{"compound": "bismuth orthotantalate", "space_group": "I4_1/amd", "method": "DFT-PBE", "calculated Eg [eV]": 2.97, "experiment": "BiTaO4 (P-1): band gap = 3.06 eV (powder, UV-vis diffuse reflectance)"}
{"compound": "cubic tripotassium antimonide", "method": "DFT (LDA)", "calculated Eg [eV]": 0.95, "experiment": "band gap = 1.4 eV (cubic, p-type)"}
{"compound": "In3AlGa2S3Se3", "system": "sheet", "method": "PBE0@PBE", "calculated Eg [eV]": 3.41}
{"compound": "HfZr2S6 (hafnium zirconium sulfide)", "space_group": "P-3m1", "system": "(11-20) facet, 9.4 Å thick film", "method": "hybrid DFT (HSE06)", "calculated Eg [eV]": 1.08}
{"compound": "strontium dihydride", "system": "thin film exposing the (111) face, thickness ≈ 10 Å", "method": "DFT-PBE", "calculated Eg [eV]": 1.70}
{"compound": "FeB-type titanium monosilicide", "system": "(100) facet, 6.5 Å thick film", "method": "DFT (LDA)", "calculated Eg [eV]": 0.00, "experiment": "bulk TiSi (Pnma): band gap = 0 eV (metallic, no gap)"}
{"compound": "chalcopyrite copper indium selenide", "space_group": "I-42d", "system": "(110) facet, 4.1 Å thick film", "method": "DFT-PBEsol", "calculated Eg [eV]": 1.28, "experiment": "bulk CuInSe2 (chalcopyrite, I-42d): band gap = 1.02 eV (approximate)"}
{"compound": "CoNi4Si10 (cobalt nickel silicide)", "space_group": "C2/m", "method": "vdW-DF2", "calculated Eg [eV]": 0.00}
{"compound": "lithium orthogermanate", "space_group": "Cmcm", "method": "HSE06@PBE", "calculated Eg [eV]": 5.89}
{"compound": "SnGeSTe", "space_group": "Cm", "system": "(010) surface, 4.2 Å film", "method": "HSE06@PBE", "calculated Eg [eV]": 1.70}
{"compound": "cobalt metal", "system": "thin film exposing the (001) face, ~12 Å thick, outermost Co replaced by Cu", "method": "PW91", "calculated Eg [eV]": 0.00}
{"compound": "AlInO3", "space_group": "R3c", "system": "(11-20) surface, 10.3 Å film", "method": "HSE06@PBE", "calculated Eg [eV]": 3.37}
{"compound": "CrNbSe4 (chromium niobium selenide)", "space_group": "Pmn2_1", "system": "2D slab, 2L", "method": "hybrid DFT (HSE06)", "calculated Eg [eV]": 0.00}
{"compound": "Bi2SbAsSe3Te3", "space_group": "Pm", "method": "HSEsol", "calculated Eg [eV]": 0.27}
{"compound": "ordered GeSe0.5Te0.5", "space_group": "Pmc2_1", "system": "2D slab, 1 layer thick", "method": "DFT (LDA)", "calculated Eg [eV]": 0.90}
{"compound": "In5AlTe6", "system": "sheet", "method": "AM05", "calculated Eg [eV]": 1.59}
{"compound": "ferroelectric LN", "space_group": "R3c", "method": "DFT (LDA)", "calculated Eg [eV]": 3.36, "experiment": "band gap = 4.0 eV (trigonal)"}
{"compound": "MnWO4", "space_group": "P2/c", "system": "(001) surface, 7.5 Å film", "method": "hybrid DFT (HSE06)", "calculated Eg [eV]": 2.57}
{"compound": "scheelite-type NaO4I", "space_group": "I4_1/a", "system": "(001) facet, 14.7 Å thick film", "method": "PBE0@PBE", "calculated Eg [eV]": 5.01}
{"compound": "W3S5Se", "space_group": "Cm", "system": "2D slab, 2L", "method": "PBE+D3(BJ)", "calculated Eg [eV]": 1.27}
{"compound": "ordered Na0.5Li0.5H2N", "space_group": "Fdd2", "system": "(010) facet, 10.5 Å thick film", "method": "HSEsol", "calculated Eg [eV]": 3.57}
{"compound": "BiSb5Se3Te6", "space_group": "Cm", "system": "2D slab, 1 layer thick", "method": "DFT (LDA)", "calculated Eg [eV]": 0.55}
{"compound": "SrCeO3", "space_group": "P3m1", "system": "(11-20) surface, 7.7 Å film", "method": "hybrid DFT (HSE06)", "calculated Eg [eV]": 3.63}
{"compound": "ordered Mg2Si0.5Ge0.5", "space_group": "R-3m", "system": "(11-20) facet, 11.2 Å thick film", "method": "DFT-PBE", "calculated Eg [eV]": 0.16}
{"compound": "ruthenarsenite (ruthenium monoarsenide)", "system": "(001) facet, 9.5 Å thick film", "method": "DFT-PBEsol", "calculated Eg [eV]": 0.00}
{"compound": "Tc", "space_group": "Fm-3m", "method": "DFT (r2SCAN)", "calculated Eg [eV]": 0.00, "experiment": "Tc (P63/mmc): band gap = 0 eV (a metal, no gap)"}
{"compound": "zinc-blende ZnS", "space_group": "F-43m", "method": "hybrid DFT (HSE06)", "calculated Eg [eV]": 3.24, "experiment": "band gap = 3.7 eV (sphalerite, 0 K)"}
{"compound": "matlockite-type bismuthyl iodide", "method": "GLLB-SC", "calculated Eg [eV]": 3.04, "experiment": "band gap = 1.83 eV (tetragonal, powder, UV-vis diffuse reflectance)"}
{"compound": "orthorhombic germanium monoselenide", "system": "2D slab, 2L", "method": "PBE0@PBE", "calculated Eg [eV]": 2.09, "experiment": "GeSe (Pnma): band gap = 1.26 eV (nanostructure, 4 layers, diffuse reflectance)"}
{"compound": "GeBi2Te4", "space_group": "R-3m", "system": "2D slab, 2L", "method": "rev-vdW-DF2", "calculated Eg [eV]": 0.62, "experiment": "bulk GeBi2Te4 (R-3m): band gap = 0.23 eV"}
{"compound": "GaAlBiYO6", "space_group": "R3", "method": "hybrid DFT (HSE06)", "calculated Eg [eV]": 4.16}
{"compound": "TiSnO4", "space_group": "Cmmm", "system": "(010) surface, 10.0 Å film", "method": "DFT (LDA)", "calculated Eg [eV]": 1.56}